| Formula | Space group | measured | Functional | Volume per atom [A^3/atom] |
|---|---|---|---|---|
| Au2S | No. 224 | volume 21.09 Å³/atom (diffraction) | AM05 | 24 |
| BaO3Ta | No. 221 | - | DFT-r2SCAN | 14 |
| C3HfMoTa | No. 156 | - | DFT-r2SCAN | 11 |
| Sc2InGaSe6 | P-3m1 | - | AM05 | 26 |
| BaCaO6Sn2 | No. 123 | - | DFT-PBEsol | 13 |
| ordered Ga0.5Al0.5P | No. 160 | - | DFT-r2SCAN | 20 |
| rhombohedral MoS2 | - | volume 17.61 Å³/atom (diffraction) | DFT (LDA) | 17 |
| PbSSeZn | No. 123 | - | DFT-r2SCAN | 23 |
| Ge2InSbTe5 | No. 8 | - | PET-OMat-S (machine-learned potential) | 33 |
| Sc2O2Te | I4/mmm | - | MACE-MPA-0 (machine-learned potential) | 16 |
| AgCs2I6Y | No. 123 | - | DFT-r2SCAN | 46 |
| chalcopyrite CuGaSe2 | - | volume 21.76 Å³/atom (293 K, diffraction) | RPBE | 25 |